DFT results

formula; symmetry; case; method; remark; result; experimental value
Cu4Co4Pt2MnNi; I4/mmm, #139; -; PBEsol+DMFT; -; "largest long-lived d-shell local moment in the paramagnetic state 3.712 μ_B; largest equal-time local magnetic moment of any d shell 3.829 μ_B"; -
Rh7Ga intermetallic; Fm-3m, #225; constrained to the Co7Ga lattice; PBEsol; doubtful; DOS within ~0.2 eV of E_F 0.763 states/eV per atom; -
B2 AuZn; Pm-3m, #221; -; HSE06; -; atomic volume 15.9 Å³ per atom; volume 16.23 Å³/atom (diffraction)
zirconium diselenide (ZrSe2); Pbca, #61; -; GW (G0W0@r2SCAN); -; theoretical direct gap E_g,dir 1.306 eV; ZrSe2 (P-3m1): smallest direct gap 1.61 eV
AgCu7 intermetallic; P4/mmm, #123; -; PBEsol; -; E_f 0.04 eV atom⁻¹; -
Ta3Ga intermetallic; Pmmn, #59; -; PET-OMAD-S (machine-learned potential); -; E_f -0.05 eV atom⁻¹; -
iron diantimonide (FeSb2); I4/mcm, #140; -; PBEsol; -; "density ρ 8.659 g/cm^3; average nearest-neighbor distance 2.775 Å; lattice parameter a 6.446 Å; c 5.527 Å; avg. NN distance at the Sb site (15 neighbors) 3.200 Å"; FeSb2 (marcasite, Pnnm): density 8.27 g/cm³ (from X-ray cell)
Ag2Al2TeSe3; Pm, #6; -; PET-MAD-S 1.6 (machine-learned potential); -; "transverse sound velocity v_t of the polycrystalline aggregate 1.643 km s⁻¹; Debye characteristic temperature from elastic data 184.9 K"; -
CaVZnF6; P312; -; PBEsol; -; atomic volume 13.1 Å³ per atom; -
HfTi2NbN4 (hafnium titanium niobium nitride); Pmm2, #25; -; OFR2; -; DOS within ~0.2 eV of E_F 0.441 states/eV per atom; -
coesite (SiO2); C2/c; -1% biaxial strain in the (010) plane; HSE06; -; theoretical direct gap E_g,dir 7.948 eV; unstrained SiO2 (P42/mnm): optical gap 8.75 eV (single crystal, 290 K, optical absorption threshold)
Sr2CuPdAl6 intermetallic; Amm2, #38; -; AM05; -; E_f -0.36 eV atom⁻¹; -
Rb2NaCaF6 (rubidium sodium calcium fluoride); Fm-3m, #225; at p = 3 GPa; SCAN+rVV10; -; atomic volume 15.9 Å³ per atom; -
Ta2GeP; Pc, #7; -; PBEsol; -; "transverse sound velocity v_t of the polycrystalline aggregate 2.852 km s⁻¹; Debye characteristic temperature from elastic data 372.9 K"; -
Ca2Pd2CoNiP4; C222; -; PET-OMat-S (machine-learned potential); -; lowest optical-branch frequency at the BZ center (negative for an imaginary mode) 91.94 cm⁻¹; -
Hf2GeTiO8; Cmmm, #65; -; HSE06; -; theoretical direct gap E_g,dir 3.423 eV; -